DFT results

orthorhombic dicalcium silicide (space group No. 62)
functional: first-order quasi-harmonic phonons in HSE06 (with r²SCAN's k-mesh correction)
HSE06 equilibrium volume at 300 K with phonon contributions: 28.16 A^3/atom
degree of cancellation of the positive part of the thermal expansion by negative-γ phonon modes at 300 K with the HSE06 hybrid functional: 3 %

orthorhombic MgN₄Ti₃ (space group No. 65)
functional: first-order quasi-harmonic phonons in HSE06 (with r²SCAN's k-mesh correction)
HSE06 equilibrium volume at 300 K with phonon contributions: 9.51 A^3/atom
degree of cancellation of the positive part of the thermal expansion by negative-γ phonon modes at 300 K with the HSE06 hybrid functional: 0.00 %

coesite (silicon(IV) oxide) (space group No. 15)
functional: first-order quasi-harmonic phonons in HSE06 (with r²SCAN's k-mesh correction)
HSE06 equilibrium volume at 300 K with phonon contributions: 11.65 A^3/atom
degree of cancellation of the positive part of the thermal expansion by negative-γ phonon modes at 300 K with the HSE06 hybrid functional: 96 %
experimental value: volume = 12.71 Å³/atom (diffraction)

tetragonal SiTi₂ (space group No. 140)
functional: first-order quasi-harmonic phonons in HSE06 (with r²SCAN's k-mesh correction)
HSE06 equilibrium volume at 300 K with phonon contributions: 15.40 A^3/atom
degree of cancellation of the positive part of the thermal expansion by negative-γ phonon modes at 300 K with the HSE06 hybrid functional: 0.00 %

rhombohedral CaCN₂ (calcium carbodiimide) (space group No. 166)
functional: first-order quasi-harmonic phonons in HSE06 (with r²SCAN's k-mesh correction)
HSE06 equilibrium volume at 300 K with phonon contributions: 14.81 A^3/atom
degree of cancellation of the positive part of the thermal expansion by negative-γ phonon modes at 300 K with the HSE06 hybrid functional: 9 %
experimental value: volume = 14.54 Å³/atom (diffraction)

scheelite-type hafnium germanate
functional: first-order quasi-harmonic phonons in HSE06 (with r²SCAN's k-mesh correction)
HSE06 equilibrium volume at 300 K with phonon contributions: 10.40 A^3/atom
degree of cancellation of the positive part of the thermal expansion by negative-γ phonon modes at 300 K with the HSE06 hybrid functional: 0.00 %
experimental value: volume = 10.34 Å³/atom (diffraction)

MgZn2S3 (space group Cmc21)
functional: first-order quasi-harmonic phonons in HSE06 (with r²SCAN's k-mesh correction)
HSE06 equilibrium volume at 300 K with phonon contributions: 21.04 A^3/atom
degree of cancellation of the positive part of the thermal expansion by negative-γ phonon modes at 300 K with the HSE06 hybrid functional: 16 %

alpha-PbO2-type calcium dichloride
functional: first-order quasi-harmonic phonons in HSE06 (with r²SCAN's k-mesh correction)
HSE06 equilibrium volume at 300 K with phonon contributions: 28.64 A^3/atom
degree of cancellation of the positive part of the thermal expansion by negative-γ phonon modes at 300 K with the HSE06 hybrid functional: 10 %
experimental value: CaCl2 (Pnnm): volume = 28.09 Å³/atom (diffraction)

rhombohedral Hf₃MgN₄ (space group No. 166)
functional: first-order quasi-harmonic phonons in HSE06 (with r²SCAN's k-mesh correction)
HSE06 equilibrium volume at 300 K with phonon contributions: 11.49 A^3/atom
degree of cancellation of the positive part of the thermal expansion by negative-γ phonon modes at 300 K with the HSE06 hybrid functional: 0.00 %

tetragonal Cu₂NiZn (space group No. 123)
functional: first-order quasi-harmonic phonons in HSE06 (with r²SCAN's k-mesh correction)
HSE06 equilibrium volume at 300 K with phonon contributions: 12.07 A^3/atom
degree of cancellation of the positive part of the thermal expansion by negative-γ phonon modes at 300 K with the HSE06 hybrid functional: 0.00 %
experimental value: volume = 12.01 Å³/atom (diffraction)

monoclinic wolframite scandium orthoniobate
functional: first-order quasi-harmonic phonons in HSE06 (with r²SCAN's k-mesh correction)
HSE06 equilibrium volume at 300 K with phonon contributions: 11.66 A^3/atom
degree of cancellation of the positive part of the thermal expansion by negative-γ phonon modes at 300 K with the HSE06 hybrid functional: 5 %

monoclinic AlNbO4 (space group C2/m)
functional: first-order quasi-harmonic phonons in HSE06 (with r²SCAN's k-mesh correction)
HSE06 equilibrium volume at 300 K with phonon contributions: 11.76 A^3/atom
degree of cancellation of the positive part of the thermal expansion by negative-γ phonon modes at 300 K with the HSE06 hybrid functional: 12 %

scandium orthoaluminate perovskite
functional: first-order quasi-harmonic phonons in HSE06 (with r²SCAN's k-mesh correction)
HSE06 equilibrium volume at 300 K with phonon contributions: 9.36 A^3/atom
degree of cancellation of the positive part of the thermal expansion by negative-γ phonon modes at 300 K with the HSE06 hybrid functional: 0.00 %
experimental value: volume = 9.30 Å³/atom (diffraction)

wolframite-type ScTaO4 (space group P2/c)
functional: first-order quasi-harmonic phonons in HSE06 (with r²SCAN's k-mesh correction)
HSE06 equilibrium volume at 300 K with phonon contributions: 11.71 A^3/atom
degree of cancellation of the positive part of the thermal expansion by negative-γ phonon modes at 300 K with the HSE06 hybrid functional: 2 %

orthorhombic Al₂GeMgN₄ (space group No. 31)
functional: first-order quasi-harmonic phonons in HSE06 (with r²SCAN's k-mesh correction)
HSE06 equilibrium volume at 300 K with phonon contributions: 11.11 A^3/atom
degree of cancellation of the positive part of the thermal expansion by negative-γ phonon modes at 300 K with the HSE06 hybrid functional: 0.00 %

orthorhombic CaO₅Ti₂ (space group No. 59)
functional: first-order quasi-harmonic phonons in HSE06 (with r²SCAN's k-mesh correction)
HSE06 equilibrium volume at 300 K with phonon contributions: 13.19 A^3/atom
degree of cancellation of the positive part of the thermal expansion by negative-γ phonon modes at 300 K with the HSE06 hybrid functional: 1 %

orthorhombic ZnAs (zinc monoarsenide) (space group No. 61)
functional: first-order quasi-harmonic phonons in HSE06 (with r²SCAN's k-mesh correction)
HSE06 equilibrium volume at 300 K with phonon contributions: 19.91 A^3/atom
degree of cancellation of the positive part of the thermal expansion by negative-γ phonon modes at 300 K with the HSE06 hybrid functional: 0.00 %
experimental value: volume = 19.46 Å³/atom (100 K, diffraction)

Ca2InTaO6 (space group P21/c)
functional: first-order quasi-harmonic phonons in HSE06 (with r²SCAN's k-mesh correction)
HSE06 equilibrium volume at 300 K with phonon contributions: 12.62 A^3/atom
degree of cancellation of the positive part of the thermal expansion by negative-γ phonon modes at 300 K with the HSE06 hybrid functional: 0.00 %

hexagonal B₄BaRh₆ (space group No. 191)
functional: first-order quasi-harmonic phonons in HSE06 (with r²SCAN's k-mesh correction)
HSE06 equilibrium volume at 300 K with phonon contributions: 14.31 A^3/atom
degree of cancellation of the positive part of the thermal expansion by negative-γ phonon modes at 300 K with the HSE06 hybrid functional: 0.00 %

calcium ferrite-type CaAl₂O₄
functional: first-order quasi-harmonic phonons in HSE06 (with r²SCAN's k-mesh correction)
HSE06 equilibrium volume at 300 K with phonon contributions: 9.50 A^3/atom
degree of cancellation of the positive part of the thermal expansion by negative-γ phonon modes at 300 K with the HSE06 hybrid functional: 0.00 %
experimental value: CaAl2O4 (P21/c): volume = 12.76 Å³/atom (diffraction)

monoclinic ordered Mg₀.₂₅Zn₀.₇₅O (space group No. 8)
functional: first-order quasi-harmonic phonons in HSE06 (with r²SCAN's k-mesh correction)
HSE06 equilibrium volume at 300 K with phonon contributions: 12.01 A^3/atom
degree of cancellation of the positive part of the thermal expansion by negative-γ phonon modes at 300 K with the HSE06 hybrid functional: 15 %

rhombohedral MgZrO₃ (magnesium zirconium trioxide) (space group No. 148)
functional: first-order quasi-harmonic phonons in HSE06 (with r²SCAN's k-mesh correction)
HSE06 equilibrium volume at 300 K with phonon contributions: 11.71 A^3/atom
degree of cancellation of the positive part of the thermal expansion by negative-γ phonon modes at 300 K with the HSE06 hybrid functional: 1 %

Y2CdN (space group Cmcm)
functional: first-order quasi-harmonic phonons in HSE06 (with r²SCAN's k-mesh correction)
HSE06 equilibrium volume at 300 K with phonon contributions: 20.45 A^3/atom
degree of cancellation of the positive part of the thermal expansion by negative-γ phonon modes at 300 K with the HSE06 hybrid functional: 0.00 %